1. YbMn2Ge2 (I4/mmm), +0.8% biaxial strain in the (001) plane: r2SCAN meta-GGA (remark: not the ground state) volume 18.9 A^3/atom; vs experimental value: unstrained YbMn2Ge2 (I4/mmm): volume 17.89 Å³/atom (diffraction)